DFT results

| crystal | space group | system | functional | remark | result | lab value |
|---|---|---|---|---|---|---|
| trigonal Se (selenium) | P3121, No. 152 | - | DFT-r2SCAN | doubtful: it relaxed to a cell whose proportions differ from the given one's by over 8% | volume 28.8 A^3/atom | volume 27.26 Å³/atom (diffraction) |
| δ-HAlO2 | Pmn21, No. 31 | - | PET-MAD-S 1.6 (machine-learned potential) | - | structural energy difference relative to the Pa-3 form -148.6 meV per atom | - |
| LuSiGeTaO8 | I-4m2 | - | SevenNet-0 (machine-learned potential) | - | bulk modulus B0 192 GPa | - |
| rhombohedral Mg3Zn4S2Se5 | R3m, No. 160 | - | DFT-PBE | - | cell parameter a 4.067 Å; lattice parameter c 70.09 Å; theoretical density 3.936 g/cm³; mean NN distance 2.468 Å | - |
| tetragonal Cd (cadmium metal) | I4/mmm, No. 139 | - | DFT-PBEsol | - | electronic DOS in a window of about ±0.2 eV centered on the Fermi energy 0.297 states/eV per atom; avg. Fermi velocity vF 14.47 10⁵ m/s; stiffness matrix element C11 56.18 GPa; stiffness matrix element C12 56.75 GPa; stiffness matrix element C13 44.54 GPa; stiffness matrix element C33 144.0 GPa | - |
| orthorhombic Na2ZnSnO4 | C2221, No. 20 | with the lattice vectors of Na2ZnGeO4 | DFT-PBEsol | - | mean NN distance 1.974 Å; average distance from the Sn site to its 4 nearest neighbors 1.946 Å | - |
| alpha-B | R-3m | -3% uniaxial strain along [1-100] | DFT-PBEsol | - | volume 7.0 A^3/atom | unstrained B (R-3m): volume 7.32 Å³/atom (diffraction) |
| zinc-blende ZnS | F-43m | at 6 GPa | PBEsol+U | - | calculated min. direct gap 2.549 eV | ZnS (zinc blende, F-43m) at ambient pressure: band gap 3.7 eV |
| SnO (stannous oxide) | - | two-dimensional structure, +1% in-plane biaxial strain | vdW-DF-cx | - | lowest optical-branch frequency at the BZ center (negative for an imaginary mode) 94.02 cm^-1 | - |
| monoclinic In2GeSnO7 | Cm, No. 8 | - | MACE-MPA-0 (machine-learned potential) | without LO-TO splitting | highest optical phonon frequency at Γ 844 cm^-1 | - |
| ilmenite-type NaNbO3 | R-3 | - | DFT-PBE | - | stiffness matrix element C33 94.10 GPa; stiffness matrix element C44 25.52 GPa; Poisson's ratio (Voigt–Reuss–Hill average) 0.288; polycrystalline longitudinal elastic wave velocity vl 5.598 km s⁻¹; polycrystalline transverse sound velocity 3.054 km s⁻¹; θD from the mean sound velocity 428.4 K | - |
| HfGeSi2O8 | I-4m2 | on the lattice of HfSnSi2O8 | HSE06@PBE | - | calculated min. direct gap 2.635 eV | - |
| hexagonal ScB2N3 | P63/mcm, No. 193 | with the lattice vectors of AlB2N3 | DFT (LDA) | without LO-TO splitting | highest optical phonon frequency at Γ 1496 cm^-1 | - |
| trigonal NiCo5Pd2 | P3m1, No. 156 | (0001) plane strained biaxially by +3% | EAM (force field) | - | strain-induced change in total energy 18.79 meV per atom; average in-plane normal stress (+ tensile, − compressive) 7.697 GPa | - |
| orthorhombic ordered Ta5Ge2.5Si0.5 | Fmm2, No. 42 | - | DFT-PBEsol | - | cell parameter a 9.317 Å; lattice parameter b 11.94 Å; lattice parameter c 9.312 Å; theoretical density 14.12 g/cm³; mean NN distance 2.603 Å; shortest Ge–X distance (X in the first shell) 2.498 Å | - |
| Ti3Co3GeSi2 | P-62m | - | SevenNet-l3i5 (machine-learned potential) | without LO-TO splitting | highest optical phonon frequency at Γ 386 cm^-1 | - |